DFT results

formula & space group & system & observed & method & remark & result \\
\hline
tetragonal Al₂RhZr & P4/mmm, No. 123 & - & - & DFT-HSE06 & - & theoretical bandgap energy 0.00 eV \\
rhombohedral AlCuRu₄Mo₂ & R-3m, No. 166 & - & - & DFT-PBEsol & - & density of electronic states g(E) within roughly 0.2 eV on either side of the Fermi level 0.288 states/eV per atom; G_VRH 94.68 GPa; VRH Young's modulus 254.8 GPa; second-order elastic constant C11 422.6 GPa; second-order elastic constant C12 221.2 GPa; second-order elastic constant C13 186.6 GPa \\
monoclinic InTlCl₂F₄ & C2/m, No. 12 & - & - & DFT-r2SCAN & - & crystal density 5.350 g/cm^3; average nearest-neighbor distance 2.195 Å; length of lattice vector a 10.07 Å; b-axis lattice constant 6.470 Å; c lattice constant 5.145 Å; lattice angle β of the conventional cell 120.4 degrees \\
C38-type manganese aluminum germanide & - & -2% [001] uniaxial strain & unstrained MnAlGe (P4/nmm): ordered moment 1.4 μB (powder, for Mn, neutron diffraction) & PBEsol+SOC & - & density of electronic states g(E) within roughly 0.2 eV on either side of the Fermi level 0.532 states/eV per atom; maximum local spin moment 2.027 μ_B; maximum absolute site-resolved orbital moment m_orb 0.023 μ_B \\
orthorhombic ordered YSc₀.₅In₀.₅N₂ & Cmmm, No. 65 & -2% [010] uniaxial strain & - & DFT-HSE06 & - & volume per atom 13.2 Å^3/atom \\
Sb2OSTe & C2/m & - & - & r2SCAN+D3(BJ)-ATM & - & average electron effective mass 0.25 m0 \\
tetragonal ordered SrScIn₀.₇₅Ga₀.₂₅ & I4mm, No. 107 & - & - & DFT-PBEsol & - & volume per atom 30.3 Å^3/atom \\
rhombohedral Na₂CsSb & R-3m, No. 166 & - & - & DFT (LDA) & doubtful: it relaxed to a cell whose proportions differ from the given one's by over 8% & volume per atom 33.6 Å^3/atom \\
monoclinic Hf₂Sc₂O₇ & C2/m, No. 12 & - & - & BLYP & - & hole effective mass mh* harmonically averaged over directions 1.972 m0 \\
RhB & P63/mmc & - & - & revTPSS & - & density of electronic states g(E) within roughly 0.2 eV on either side of the Fermi level 0.131 states/eV per atom \\
PbSi4C & Imm2 & - & - & vdW-DF3-opt1 & - & formation energy per atom 0.48 eV atom⁻¹ \\
Janus SnSSe & P3m1 & +3% uniaxial strain along [11-20] & - & r2SCAN+D3(BJ) & - & elastic strain energy 6.909 meV per atom; uniaxial stress (tension positive) 2.939 GPa \\
rhombohedral NiBa₃O₄ & R-3c, No. 167 & - & - & DFT-r2SCAN & without LO-TO splitting & ω_max(Γ) 609 cm⁻¹ \\
orthorhombic PtV₂Si₂ & Immm, No. 71 & - & - & DFT (LDA) & - & volume per atom 13.4 Å^3/atom \\
monoclinic AuKRbSb & P2₁/m, No. 11 & fixed RbKAuAs cell & - & DFT-HSE06 & - & theoretical lowest direct band-gap energy E_dir 1.522 eV \\
hexagonal NaCsS & P-6m2, No. 187 & - & - & RPA@r2SCAN & - & formation energy per atom -1.28 eV atom⁻¹ \\